Computed values

FeRuCo2Ni2 (Pm), +1% uniaxial strain along [010] by PET-OMat-S (machine-learned potential) => volume 11.6 Å³ per atom
Sr2TiNbO6 (P4/mmm), +1.6% biaxial strain in the (100) plane by r²SCAN => volume 12.9 Å³ per atom
ε-lutetium sulfide by MACE-MPA-0 (machine-learned potential) => volume 23.7 Å³ per atom
NiAs-type molybdenum mononitride by PBE+rVV10L => volume 10.0 Å³ per atom [experiment: MoN (P63mc): volume = 10.01 Å³/atom (diffraction)]
ordered Sn0.5Ge0.125Si0.375 (Pm) by GGA-PBE => volume 28.4 Å³ per atom
CdCl2-type NiCl2 (R-3m) by LDA => volume 18.0 Å³ per atom [experiment: volume = 20.31 Å³/atom (diffraction)]
NaAgSc2Te4 (P4/mmm) by GGA-PBEsol => volume 25.6 Å³ per atom
Mg2Cu (P6222), -2% uniaxial strain along [1-100] by GGA-PBEsol => volume 17.5 Å³ per atom [experiment: unstrained Mg2Cu (Fddd): volume = 18.22 Å³/atom (diffraction)]
NiAs-type MnSb (P63/mmc), -2% biaxial strain in the (0001) plane by GGA-PBE => volume 19.8 Å³ per atom [experiment: unstrained MnSb (P63/mmc): volume = 21.57 Å³/atom (diffraction)]
Au4OS (P-43m) by GGA-PBEsol (remark: doubtful) => volume 20.1 Å³ per atom
HfPtS4 (P2/m), -0.8% biaxial strain in the (001) plane by optB88-vdW => volume 20.3 Å³ per atom
BaGa2 (P4/nmm) by GGA-PBEsol => volume 26.9 Å³ per atom